Simulation summary

Crystal; Space group; Case; Method; Remark; Total magnetic moment per atom [μB/atom]; measured
trigonal chromium manganese telluride (CrMnTe2); P-3m1; (11-20) facet, 6.3-Å-thick slab; DFT-PBE; -; 1.9; -
2H-barium manganese trioxide; P6_3/mmc; (11-20) facet, 5.8-Å-thick slab; DFT-PBE; not the ground state; 0.6; -
β-cobalt metal; -; (001) facet, 5.2-Å-thick slab; DFT-PBEsol; -; 1.7; -
1T-iron dichloride; P-3m1; freestanding sheet, 1-layer; DFT (LDA); -; 1.3; -
orthorhombic manganese iridium silicide (MnIrSi); Pnma; -; DFT-PBEsol; -; 1.1; -
orthorhombic iron nickel boride (FeNi3B2); Fmm2; -; DFT-PBE; -; 0.3; -
tetragonal Fe-Cu compound FeCu; P4/mmm; -; DFT (LDA); -; 1.2; FeCu (alloy, Fm-3m): saturation moment per atom 1.162 μB (0 K, saturation magnetization)
rhombohedral potassium titanium selenide (KTiSe2); R3m; -; DFT-HSE06; -; 0.2; -
rhombohedral vanadium trichloride; R-3; -; r²SCAN+rVV10; -; 0.5; -
MnCoAl2; P4/mmm; -; DFT-PBE; -; 0.4; -
orthorhombic iron bismuth iodide (FeBiI); Pmn2_1; (100) facet, 5.6-Å-thick slab; DFT-PBEsol; doubtful; 0.6; -
trigonal Co-Al compound CoAl2; P-3m1; -; AM05; -; 0.1; -
cubic Gd-Pt compound GdPt3; Pm-3m; (111) facet, 4.7-Å-thick slab; DFT-PBEsol; -; 1.8; -
ramsdellite MnO2; Pnma; -; DFT (LDA); not the ground state; 1.0; -
CsCl-type iron monoaluminide; -; (110) facet, 10.3-Å-thick slab; DFT-PBEsol; -; 0.6; -
TiCrO4; Pmn21; -; DFT-r2SCAN; -; 0.3; -